First-principles data

Q: What does DFT-r2SCAN give for HfZr2 (space group P6/mmm)?
A: The lattice constant a is 5.008 Å, the lattice constant c is 3.127 Å, the density is 8.823 g/cm³, the mean distance to the nearest neighbour is 2.970 Å, the shortest distance from Zr to its first shell of neighbours is 2.892 Å and the longest distance from Zr to its first shell of neighbours is 3.287 Å.

Task: estimate the DFT-r2SCAN result for La3In2Ga intermetallic (space group #164).
Answer: lattice constant a 5.506 Å, lattice constant c 6.767 Å, density 6.694 g/cm³, mean distance to the nearest neighbour 3.341 Å, shortest distance from Ga to its first shell of neighbours 3.336 Å and longest distance from Ga to its first shell of neighbours 3.384 Å

Task: estimate the DFT-r2SCAN result for SrAg2SiTe4 (space group I222).
Answer: lattice constant a 7.519 Å, lattice constant b 7.765 Å, lattice constant c 8.515 Å, density 5.624 g/cm³ and mean distance to the nearest neighbour 2.701 Å

Task: estimate the DFT-r2SCAN result for TaPt intermetallic (space group #51).
Answer: lattice constant a 4.646 Å, lattice constant b 2.788 Å, lattice constant c 5.000 Å, density 19.28 g/cm³, mean distance to the nearest neighbour 2.788 Å and shortest distance from Ta to its first shell of neighbours 2.788 Å

Q: What does DFT-r2SCAN give for Al6PAs2Sb3 (space group #156)?
A: The lattice constant a is 4.155 Å, the lattice constant c is 20.59 Å, the density is 3.818 g/cm³, the mean distance to the nearest neighbour is 2.507 Å, the shortest distance from As to its first shell of neighbours is 2.469 Å and the longest distance from As to its first shell of neighbours is 2.521 Å.

Task: estimate the DFT-r2SCAN result for ordered Mg0.25Zn0.75S (space group #6).
Answer: lattice constant a 6.309 Å, lattice constant b 3.855 Å, lattice constant c 6.693 Å, density 3.557 g/cm³, mean distance to the nearest neighbour 2.345 Å and β of the conventional cell 90.03 °

Q: What does DFT-r2SCAN give for C49-titanium disilicide?
A: The lattice constant a is 3.528 Å, the lattice constant b is 13.51 Å, the lattice constant c is 3.565 Å, the density is 4.066 g/cm³ and the mean distance to the nearest neighbour is 2.489 Å.
When TiSi2 (Cmcm) is measured, the density is 3.85 g/cm³ (C49, X-ray). When TiSi2 (Cmcm) is measured, a = 3.55, b = 13.49, c = 3.55 Å (film, X-ray diffraction, on the paper's own axes).

Q: What does DFT-r2SCAN give for ordered AlAs0.6Sb0.4 (space group #44)?
A: The lattice constant a is 4.157 Å, the lattice constant b is 20.84 Å, the lattice constant c is 5.856 Å, the density is 3.949 g/cm³, the mean distance to the nearest neighbour is 2.499 Å and the shortest distance from Al to its first shell of neighbours is 2.461 Å.

Q: What does DFT-r2SCAN give for the lithium cadmium tin bromide Li2CdSnBr6 (space group #146)?
A: The lattice constant a is 7.045 Å, the lattice constant c is 19.33 Å, the density is 4.344 g/cm³ and the mean distance to the nearest neighbour is 2.732 Å.

Q: What does DFT-PBEsol give for the lead bismuth vanadium oxide PbBiVO5 (space group #2) (at 2.5 GPa) (remark: doubtful)?
A: The lattice constant a is 5.546 Å.
Measurements on PbBiVO5 (P-1) find a = 5.609, b = 7.111, c = 7.298 Å (298 K, X-ray and neutron diffraction, on the paper's own axes).

Task: estimate the DFT-r2SCAN result for the rubidium thallium indium oxide Rb2TlInO4 (space group #10).
Answer: lattice constant a 5.921 Å, lattice constant b 3.410 Å, lattice constant c 6.697 Å, density 7.119 g/cm³, mean distance to the nearest neighbour 2.398 Å and β of the conventional cell 107.1 °

Task: estimate the DFT-r2SCAN result for Ta3Nb4 intermetallic (space group #139) (biaxial ε_∥ = -0.75%, (110) plane).
Answer: lattice constant a 3.309 Å, lattice constant c 22.92 Å, density 12.10 g/cm³, mean distance to the nearest neighbour 2.836 Å, shortest distance from Nb to its first shell of neighbours 2.829 Å and longest distance from Nb to its first shell of neighbours 2.878 Å

Q: What does DFT-r2SCAN give for Mg3Te2S (space group #9) (biaxial ε_∥ = +1.5%, (001) plane)?
A: The lattice constant a is 7.689 Å, the lattice constant b is 13.35 Å, the lattice constant c is 7.479 Å, the density is 3.308 g/cm³, the mean distance to the nearest neighbour is 2.592 Å and the shortest distance from Mg to its first shell of neighbours is 2.495 Å.

Task: estimate the DFT-r2SCAN result for YAlO3 (yttrium orthoaluminate) (space group #74).
Answer: lattice constant a 5.203 Å, lattice constant b 7.417 Å, lattice constant c 5.243 Å, density 5.380 g/cm³ and mean distance to the nearest neighbour 1.956 Å
As measured, YAlO3 (Pnma) has a density of 5.37 g/cm³ (298 K, Ce-activated).

Task: estimate the DFT-r2SCAN result for Pb2CdSn2S5 (space group R-3m).
Answer: lattice constant a 4.113 Å, lattice constant c 50.18 Å, density 6.263 g/cm³ and mean distance to the nearest neighbour 2.884 Å

Q: What does DFT-r2SCAN give for the silver lead tin chloride Ag2PbSnCl6 (space group #146)?
A: The lattice constant a is 7.269 Å, the lattice constant c is 18.34 Å, the density is 4.479 g/cm³ and the mean distance to the nearest neighbour is 2.673 Å.